Simulation summary

crystal & space group & functional & result & expt. \\
\hline
Al1 B2 N2 P1 & P3m1, no. 156 & MACE-MPA-0 (machine-learned potential) & arithmetic mean of the Voigt and Reuss shear moduli 92.04 GPa; Hill Young's modulus E$_{H}$ 238.5 GPa; elastic stiffness coefficient c$_{11}$ 332.9 GPa; elastic stiffness coefficient c$_{12}$ 161.1 GPa; elastic stiffness coefficient c$_{13}$ 102.5 GPa; elastic stiffness coefficient c$_{33}$ 355.4 GPa & - \\
Ba2 Cl2 N2 Si1 & C2/m, no. 12 & PBE & arithmetic mean of the Voigt and Reuss shear moduli 12.66 GPa; Hill Young's modulus E$_{H}$ 33.52 GPa; Hill-averaged Poisson ratio 0.323; polycrystalline longitudinal sound velocity 3.693 km s⁻¹; polycrystalline transverse sound velocity 1.887 km s⁻¹ & - \\
Al1 Ga3 P2 Sb2 & Amm2, no. 38 & PBE & arithmetic mean of the Voigt and Reuss shear moduli 36.58 GPa; Hill Young's modulus E$_{H}$ 90.74 GPa; Hill-averaged Poisson ratio 0.240; empirical-model Hv 5.524 GPa; polycrystalline longitudinal sound velocity 4.896 km s⁻¹; polycrystalline transverse sound velocity 2.863 km s⁻¹ & - \\
wurtzite SiGe & - & PBE & arithmetic mean of the Voigt and Reuss shear moduli 55.04 GPa; Hill Young's modulus E$_{H}$ 132.6 GPa; total energy with respect to the P3m1 structure 13.86 meV per atom & - \\
C1 N2 Ta6 & P312, no. 149 & SevenNet-0 (machine-learned potential) & arithmetic mean of the Voigt and Reuss shear moduli 79.45 GPa; Hill Young's modulus E$_{H}$ 217.8 GPa; elastic stiffness coefficient c$_{11}$ 383.0 GPa; elastic stiffness coefficient c$_{12}$ 221.6 GPa; elastic stiffness coefficient c$_{13}$ 232.4 GPa; elastic stiffness coefficient c$_{33}$ 388.5 GPa & - \\
fcc Pd & - & SevenNet-0 (machine-learned potential) & arithmetic mean of the Voigt and Reuss shear moduli 44.51 GPa; Hill Young's modulus E$_{H}$ 122.5 GPa; elastic stiffness coefficient c$_{11}$ 192.3 GPa; elastic stiffness coefficient c$_{12}$ 150.0 GPa; elastic stiffness coefficient c$_{44}$ 72.92 GPa & shear modulus 43 GPa (polycrystal, 298 K, coarse-grained, ultrasonic), Young's modulus 115 GPa, C11 234.1 GPa (0 K, adiabatic), C12 176.1 GPa (fcc), C44 71.73 GPa (single crystal, 300 K) \\
Mo1 S6 W1 & P4/mmm, no. 123 & PET-OMAD-S (machine-learned potential) & arithmetic mean of the Voigt and Reuss shear moduli 33.96 GPa; Hill Young's modulus E$_{H}$ 91.18 GPa; elastic stiffness coefficient c$_{11}$ 216.1 GPa; elastic stiffness coefficient c$_{12}$ 37.01 GPa; elastic stiffness coefficient c$_{13}$ 37.49 GPa; elastic stiffness coefficient c$_{33}$ 211.0 GPa & - \\
Co1 Fe2 Mn1 & R$\bar{3}$m, no. 166 & MEAM (force field) & arithmetic mean of the Voigt and Reuss shear moduli 53.48 GPa; Hill Young's modulus E$_{H}$ 145.7 GPa; elastic stiffness coefficient c$_{11}$ 263.6 GPa; elastic stiffness coefficient c$_{12}$ 134.5 GPa; elastic stiffness coefficient c$_{13}$ 121.8 GPa; elastic stiffness coefficient c$_{33}$ 304.7 GPa & - \\